[r²SCAN+SOC] ordered LaNiSn0.5Si0.5As (space group P4mm): near-Fermi-level density of states (DOS, window half-width ≈ 0.2 eV) = 0.569 states/eV per atom
[r²SCAN] CrTi2ZrN4 (space group R3m): near-Fermi-level density of states (DOS, window half-width ≈ 0.2 eV) = 0.302 states/eV per atom, spin polarisation in the vicinity of the Fermi level = -17.45 %, largest atomic spin magnetic moment = 2.491 Bohr magnetons
[WC] V2C (space group I4/mcm), lattice fixed to that of V2B: near-Fermi-level density of states (DOS, window half-width ≈ 0.2 eV) = 0.565 states/eV per atom
[HSE] Ti6CoPt (space group I4/mmm), -1% equibiaxial strain in (001) (remark: doubtful: the average over energy may be far from the value at the Fermi level itself, and can even change the other way): near-Fermi-level density of states (DOS, window half-width ≈ 0.2 eV) = 0.833 states/eV per atom
[GGA-PBEsol] IrTi7 (space group Fmmm): near-Fermi-level density of states (DOS, window half-width ≈ 0.2 eV) = 1.747 states/eV per atom, E − E(Fm-3m) = -39.16 meV atom⁻¹
[optB86b-vdW+SOC] FeCu2Ga (space group Fm-3m), under 6 GPa pressure: near-Fermi-level density of states (DOS, window half-width ≈ 0.2 eV) = 1.091 states/eV per atom, largest atomic spin magnetic moment = 2.575 Bohr magnetons, magnitude of the largest atomic orbital magnetic moment = 0.112 Bohr magnetons
[GGA-PBEsol] Mn2AlB2 MAB phase (space group Cmmm): near-Fermi-level density of states (DOS, window half-width ≈ 0.2 eV) = 0.536 states/eV per atom, spin polarisation in the vicinity of the Fermi level = 20.19 %, largest atomic spin magnetic moment = 0.358 Bohr magnetons [observed: ordered moment = 0.71 μB (for Mn, 1.6 K, neutron powder diffraction)]
[r²SCAN] Ba2HfTaO6 (space group P4/mmm), +2% equibiaxial strain in (110): near-Fermi-level density of states (DOS, window half-width ≈ 0.2 eV) = 0.250 states/eV per atom, mean biaxial stress (tension positive) = 6.940 GPa